{"formula": "NiTi2", "sg": "P-3m1", "xc": "DFT (PBEsol)", "formation energy [eV/atom]": -0.09, "measured": "NiTi2 (Fd-3m): formation enthalpy = -83.68 kJ/mol (298 K)"}
{"formula": "rock-salt CsF", "sg": "Fm-3m", "case": "-1% biaxial strain in the (001) plane", "xc": "DFT (PBEsol)", "volume per atom [Å³ per atom]": 26.0, "measured": "unstrained CsF (Fm-3m): volume = 27.11 Å³/atom (diffraction)"}